Simulation summary

At the r2SCAN level, B2 YCd (Pm-3m) shows a bulk modulus of 62 GPa.

According to r2SCAN, Re5BC2 (P3m1) has a density of 17.78 g/cm³, an energy above competing phases of 17 meV/atom, a cohesive energy of 7.53 eV/atom and a states at Fermi level of 0.25 per eV per atom.

At the r2SCAN+rVV10 level, Be2(BO3)Br (R32, #155) shows a density of 2.79 g/cm³, an energy above competing phases of -44 meV/atom and a cohesive energy of 5.96 eV/atom.

According to r2SCAN, bct Si (I4/mmm, #139) has a net magnetic moment of 0.00 μB per atom.

At the r2SCAN+rVV10 level, Li2MgPd3In2 (Pmmm, #47) (spin polarization neglected) shows a density of 7.49 g/cm³, a cohesive energy of 3.52 eV/atom and a states at Fermi level of 0.339 per eV per atom.

At the r2SCAN+rVV10 level, LiMgVO4 (Cmcm, #63) shows a net magnetic moment of 0.00 μB per atom.

At the PBE level, Ta6Ni5B4 (Imm2, #44) shows a net magnetic moment of 0.00 μB per atom.

At the HSEsol level, MgCdSe2 (P3m1, #156) shows a formation energy of -1.07 eV per atom.

At the r2SCAN+U level, SrCu2FeO4 (P42/mmc, #131) shows a volume of 11.7 Å³ per atom.

According to HSE06+D3, LaBiS3 (P21/m, #11) has a formation energy of -1.47 eV per atom.

According to r2SCAN, CuBO2 (R-3m) has a formation energy of -1.12 eV per atom.

According to r2SCAN, Ru2GeSi (P21) has a computed band gap of 0.19 eV. Experimentally, RuSi0.5Ge0.5 (alloy, P213) has a band gap of 0.2 eV (electrical transport).

At the HSE06 with spin-orbit coupling level, RaCa2Bi2 (P-3m1, #164) shows an excess of the least direct gap over the band gap by HSE06 with spin-orbit coupling of 0.00 eV and a narrowing of HSE06's band gap by spin-orbit coupling of 0.45 eV.

At the PBE level, CaCd2 (Fd-3m, #227) shows a volume of 25.9 Å³ per atom.

At the PBE level, Pt2In (P63/mmc, #194) shows a volume of 17.4 Å³ per atom.

At the r2SCAN+rVV10 level, RbFe2Te3 (Cmcm, #63) shows a volume of 31.4 Å³ per atom.

According to HSE06, Cs2MgSiSe4 (I-42m, #121) has a computed band gap of 3.77 eV.

According to r2SCAN, GeMoO4 (I41/a, #88) has a density of 5.13 g/cm³, an energy above competing phases of 296 meV/atom and a cohesive energy of 5.15 eV/atom.

According to r2SCAN+U, CeAlF6 (R-3) has a bulk modulus of 11 GPa.

At the r2SCAN+rVV10 level, RbLaTiO4 (P4/nmm, #129) shows a formation energy of -3.30 eV per atom.

According to PBE0, Cs2CuInBr6 (Fm-3m) has a computed band gap of 1.40 eV.

At the r2SCAN+rVV10 level, RbTaO3 (Pm-3m) shows a volume of 13.0 Å³ per atom. When RbTaO3 (C2/m) is measured, the volume is 16.53 Å³/atom (diffraction).

According to r2SCAN+rVV10, CaNi2GeAs (P4/nmm, #129) has a net magnetic moment of 0.00 μB per atom.

At the r2SCAN level, Sc2ZrRhC4 (Immm, #71) (spin polarization neglected) shows a volume of 11.8 Å³ per atom.